Formula, Symmetry, Functional, Formation energy [eV/atom], measured
trigonal Mn₂CaTl₃Cl₉, P-3m1, r2SCAN+U+rVV10, -1.66, -
Ni3RuGe2, Pmc21, r2SCAN meta-GGA, -0.24, -
tetragonal CuCmOTe, P4/nmm, r2SCAN meta-GGA, -1.91, -
cubic Cu₃K₄CsF₁₂, Im-3, r2SCAN meta-GGA, -2.38, -
hexagonal NiMg₂, P6₂22, r2SCAN meta-GGA, -0.12, formation enthalpy -0.1367 eV/atom (calorimetry)
trigonal Ca₂TlCs₃Cl₉, P-3m1, r2SCAN+rVV10, -2.29, -
triclinic C₁₂H₁₀O₂, P-1, r2SCAN+rVV10, -0.16, -
monoclinic BiNdTl₂S₄, P2/m, r2SCAN+rVV10, -1.09, -
cubic Sc₄PS₃, Pm-3m, r2SCAN meta-GGA, -2.04, -
MnAl2Br2Cl6, C2/m, r2SCAN+U+rVV10, -1.58, -
hexagonal AlGa₂Ti₆, P-62m, r2SCAN meta-GGA, -0.34, -
monoclinic FeAgK₂Cl₆, P2₁/c, r2SCAN+U+rVV10, -1.49, -
BaIn11, I41/amd, r2SCAN meta-GGA, -0.16, -
cubic CrPS, P2₁3, r2SCAN meta-GGA, -0.66, -
Y11Cu4Al9, Cmmm, r2SCAN meta-GGA, -0.42, -
trigonal PdKCsF₆, P3m1, r2SCAN meta-GGA, -2.33, -